Computed values

When 4H-zinc monosulfide (+1.6% biaxial strain in the (0001) plane) is calculated with AM05, the V/N is 19.5 Å³/atom. In experiments on unstrained ZnS (4-layer polytype, P63mc), the volume is 19.81 Å³/atom (diffraction).
When tausonite (strontium titanium trioxide) is calculated with GGA-PBEsol, the V/N is 11.9 Å³/atom. In the lab, it shows a volume of 11.85 Å³/atom (diffraction).
When tetragonal Ni1 P4 Si3 (I-42m) (at 4 GPa) is calculated with GGA-PBE, the V/N is 17.1 Å³/atom. In experiments on Ni1 P4 Si3 (I-42m) at ambient pressure, the volume is 17.22 Å³/atom (diffraction).
We ran MACE-MPA-0 (machine-learned potential) on TiPb2NbO6 (Pmm2) and found that its VRH shear modulus G is 38.26 GPa, its isotropic Young's modulus in the Voigt–Reuss–Hill (VRH) scheme is 98.27 GPa, its Poisson's ratio (Voigt–Reuss–Hill average) is 0.284, its polycrystalline longitudinal elastic wave velocity vl is 4.009 km/s, its vt (polycrystal) is 2.200 km/s and its Debye temperature (elastic) is 305.3 K.
We ran LAK on aluminium arsenide (AlAs) and found that its computed energy band gap is 2.19 eV. In experiments on AlAs (F-43m), the band gap is 2.16 eV.
When orthorhombic Al1 Nb2 O8 Sc1 (C222) (+1.2% biaxial strain in the (010) plane) is calculated with PET-OMat-S (machine-learned potential), the E(ε) − E(0) is 3.314 meV/atom and the average in-plane stress (tensile positive) is 3.456 GPa.
When LiAuSb (P4222) is calculated with GGA-PBEsol, the DOS near EF (about ±0.4 eV) is 0.398 states/eV per atom and the relative energy E_rel (reference: F-43m ordering) is 95.95 meV/atom.
We ran SevenNet-l3i5 (machine-learned potential) on trigonal Au1 Cu5 Sn6 (P-3m1) and found that its C44 is 28.28 GPa, its Poisson's ratio (Voigt–Reuss–Hill average) is 0.385, its polycrystalline longitudinal elastic wave velocity vl is 3.408 km/s, its vt (polycrystal) is 1.474 km/s and its Debye temperature (elastic) is 182.6 K.
When orthorhombic Al3 As1 P3 Sb1 (Pmm2) is calculated with r²SCAN (remark: doubtful: it includes the strain energy of another functional's geometry), the heat of formation is -0.31 eV atom⁻¹.
When germanium (Ge) is calculated with revPBE, the V/N is 24.3 Å³/atom. As measured, Ge (Fd-3m) has a volume of 22.64 Å³/atom (298 K, diffraction).
We ran GFN1-xTB (tight binding) on cubic C3 N1 Ti4 (Pm-3m) (+1.5% uniaxial strain along [001]) (remark: without LO-TO splitting) and found that its maximum zone-center phonon frequency (no LO-TO splitting) is 545 cm^-1.
We ran AM05 on monoclinic Mo3 Si5 Ti3 (Cm) and found that its V/N is 14.8 Å³/atom.
When tetragonal Ba3 O5 Ti1 (I4/mcm) is calculated with GGA-PBEsol (remark: doubtful: it includes the strain energy of another functional's geometry), the heat of formation is -2.96 eV atom⁻¹.
When monoclinic C1 Si7 (Pm) (-1.5% uniaxial strain along [100]) is calculated with GGA-PBEsol, the DOS near EF (about ±0.2 eV) is 0.084 states/eV per atom.
We ran PBE+D3(BJ) on trigonal Al1 Ga2 N3 (P3m1) (P3m1 order with 33% unlike pairs) (remark: doubtful: it includes the strain energy of another functional's geometry) and found that its heat of formation is -0.86 eV atom⁻¹.
When tetragonal ordered Sn1.5Ge0.5C (I-4m2) is calculated with r²SCAN (remark: doubtful: it includes the strain energy of another functional's geometry), the heat of formation is 0.69 eV atom⁻¹.